DFT results

MgZnO2 [R3m, No. 160], at 2 GPa | HSE06@PBE | computed bandgap energy: 3.51 eV; vs lab value: Mg0.5Zn0.5O (alloy): band gap 4.5 eV (film)
chromium sulfur bromide, 2D sheet | PBEsol | mh* (harmonic average over directions): 0.369 mₑ | largest local magnetic moment (spin contribution): 2.677 Bohr magnetons
L10 iron palladium | PBEsol | electronic DOS in a window of about ±0.2 eV centered on the Fermi energy: 0.639 states/eV per atom | average Fermi velocity: 4.814 10⁵ m/s | spin polarization near the Fermi level: -56.49 % | largest local magnetic moment (spin contribution): 2.886 Bohr magnetons; vs lab value: ordered moment 3.01 μB (for Fe, extrapolated from room temperature to 0 K, by neutron diffraction)
Mo2SeTe3, 2D sheet, +1% uniaxial strain in its plane, at right angles to a shortest lattice vector, other dimensions held | PET-OMAD-S (machine-learned potential) | strain energy Es: 0.985 meV per atom | uniaxial stress (tension positive): 0.923 N/m
δ-TaN [Fm-3m] | PBE (remark: doubtful) | average Fermi velocity: 9.413 10⁵ m/s | elastic constant C11: 708.1 GPa | Voigt-Reuss-Hill Poisson ratio ν_VRH: 0.345 | vL (polycrystal): 5.685 km s⁻¹
wurtzite SiGe [P63mc, No. 186], +2% uniaxial strain along [1-100], other dimensions held | LDA | lowest optical-branch frequency at the BZ center (negative for an imaginary mode): 70.70 1/cm
MgI2 [P63/mmc] | r2SCAN | computed Eg (direct): 2.292 eV
MgZnBr4 [P2/m, No. 10] | MACE-MPA-0+D3(BJ) (machine-learned potential) | E_form: -1.45 eV atom⁻¹
Ti3IrSi4 [Pm, No. 6] | PBE | mean atomic volume: 14.5 Å^3/atom
TiVGe4 [F222, No. 22], -1.6% biaxial strain in the (001) plane | LDA | mean atomic volume: 14.1 Å^3/atom
thorium titanate [C2/c, No. 15], +1% uniaxial strain along [010] | r2SCAN | mean atomic volume: 12.2 Å^3/atom; vs lab value: unstrained ThTi2O6 (C2/c): volume 12.07 Å³/atom (diffraction)
NiAs [Cmc21] | PBE (remark: doubtful: it includes the strain energy of another functional's geometry) | E_form: -0.24 eV atom⁻¹; vs lab value: NiAs (hexagonal, P63/mmc): formation enthalpy -72 kJ/mol, or -0.373 eV/atom (298 K)
HfVTe4, 2D sheet | LDA | work function Φ: 5.07 eV
zinc-blende SiSn, -1% uniaxial strain along [111] | revPBE | computed Eg (direct): 0.210 eV
titanic chloride [P2/c, No. 13], on the lattice of HfCl4 | PBE+D3(BJ) | computed bandgap energy: 2.39 eV
Fe5Ni [R-3m], +1.6% biaxial strain in the (11-20) plane | MACE-MPA-0 (machine-learned potential) | strain energy Es: -0.439 meV per atom | avg. in-plane stress (+ = tension): -0.514 GPa
TaSiC2 [P3m1, No. 156] | r2SCAN | E_form: 0.01 eV atom⁻¹
yttrium orthoscandate [P2/m, No. 10] | LDA | mh* (harmonic average over directions): 0.874 mₑ
Si2GeSn [P-6m2, No. 187], +2.4% biaxial strain in the (0001) plane | LDA | electronic DOS in a window of about ±0.2 eV centered on the Fermi energy: 0.137 states/eV per atom | strain energy Es: 13.38 meV per atom | avg. in-plane stress (+ = tension): 3.616 GPa
Fe2CoCu [P2/m, No. 10], +1.2% biaxial strain in the (001) plane | PBE | a-axis length: 4.472 Å | lattice parameter b: 2.554 Å | unit-cell edge length c: 4.402 Å | crystallographic density Dx: 8.246 g/cm3 | mean nearest-neighbor separation: 2.536 Å | minimum distance from Fe to its nearest neighbors: 2.536 Å
Ca4PNbS8 [C2/m, No. 12] | PBE | crystallographic density Dx: 2.818 g/cm3 | mean nearest-neighbor separation: 2.519 Å | a-axis length: 15.02 Å | lattice parameter b: 4.728 Å | unit-cell edge length c: 9.401 Å | conventional unit-cell parameter β: 107.4 degrees
FeTaS4 [Cmmm, No. 65], +0.5% biaxial strain in the (001) plane | SevenNet-l3i5 (machine-learned potential) | mean atomic volume: 17.7 Å^3/atom
CaB2PtO6 [R-3, No. 148] | r2SCAN (remark: doubtful: it includes the strain energy of another functional's geometry) | E_form: -2.21 eV atom⁻¹
GeSiN2O [P21, No. 4], +1.5% biaxial strain in the (100) plane | PBE | a-axis length: 5.380 Å | lattice parameter b: 5.102 Å | unit-cell edge length c: 5.511 Å | crystallographic density Dx: 3.567 g/cm3 | mean nearest-neighbor separation: 1.712 Å | minimum distance from Si to its nearest neighbors: 1.643 Å
Fe5CoSe6 [P-3m1, No. 164] | PBEsol | electronic DOS in a window of about ±0.4 eV centered on the Fermi energy: 1.140 states/eV per atom | spin polarization near the Fermi level: -45.35 % | largest local magnetic moment (spin contribution): 2.417 Bohr magnetons
Ga2SSe2 [P3m1, No. 156], at 3 GPa | r2SCAN+rVV10 | electronic DOS in a window of about ±0.2 eV centered on the Fermi energy: 0.162 states/eV per atom
Ba2ZrTiO6 [P4mm, No. 99] | rigid-ion Morse (force field) | mean atomic volume: 13.9 Å^3/atom
lithium manganese dioxide [Fddd, No. 70] | PBEsol (remark: doubtful) | computed bandgap energy: 0.85 eV
rock-salt zirconium mononitride [Fm-3m, No. 225] | LDA+SOC | electronic DOS in a window of about ±0.2 eV centered on the Fermi energy: 0.330 states/eV per atom | average Fermi velocity: 10.24 10⁵ m/s
GeNiSi [F-43m, No. 216], on the lattice of CoNiSi | PBEsol | electronic DOS in a window of about ±0.2 eV centered on the Fermi energy: 0.284 states/eV per atom | average Fermi velocity: 7.205 10⁵ m/s | largest local magnetic moment (spin contribution): 0.000 Bohr magnetons
InGaAsSb [Pmm2, No. 25], at 2 GPa | r2SCAN | computed bandgap energy: 0.00 eV
Ba2LaCr3O9 [C2, No. 5] | PBE+U | a-axis length: 9.672 Å | lattice parameter b: 5.604 Å | unit-cell edge length c: 6.861 Å | conventional unit-cell parameter β: 90.30 degrees